DFT results

compound	space group	case	functional	result	measured
TiW3B4	Pmm2	-	PBEsol	ΔE_f -0.64 eV per atom	-
Ni3Sn	P63/mmc	+0.8% biaxial strain in the (10-10) plane	SevenNet-l3i5 (machine-learned potential)	E_strain 1.082 meV/atom; mean in-plane stress σ_∥ (positive = tensile) 1.658 GPa	-
B2Al4N5As	P3m1	-	HSE06	N(E) within ~0.4 eV of E_F 0.061 states/eV per atom	-
Al2B3N5	R3m	-	PET-OMat-S (machine-learned potential)	average κ_L at 300 K 73.83 W/(m K); κ_ph(300 K) perpendicular to the c axis 86.58 W/(m K); average κ_L at 300 K (isotopically pure) 76.68 W/(m K)	-
Sn2SiC	P3m1	-1% [0001] uniaxial strain	mBEEF	N(E) within ~0.2 eV of E_F 0.100 states/eV per atom; E_strain 1.548 meV/atom; tension-positive uniaxial stress -1.961 GPa	-
SC16 gallium monoarsenide	-	-	PET-MAD-S 1.6 (machine-learned potential)	ΔE_f -0.28 eV per atom	GaAs (F-43m): formation enthalpy = -71 kJ/mol (298 K)
PdSe2Cl6	P-1	under an applied pressure of 4 GPa	rVV10	computed minimum direct band gap 1.379 eV	-
InB3Sb4	Cm	-	OFR2	N(E) within ~0.2 eV of E_F 0.088 states/eV per atom	-
Ca2AgZn2	Immm	-	PBEsol	V/N 22.3 A^3/atom	-
Ti3O	R-3c	-	HSE06	V/N 13.4 A^3/atom	Ti3O (P-31c): volume = 13.72 Å³/atom (diffraction)
Hf2GaBi3	P-4m2	-	AM05	ΔE_f -0.21 eV per atom	-
Pd5GaP	P4/mmm	-	PBEsol	V/N 14.5 A^3/atom	-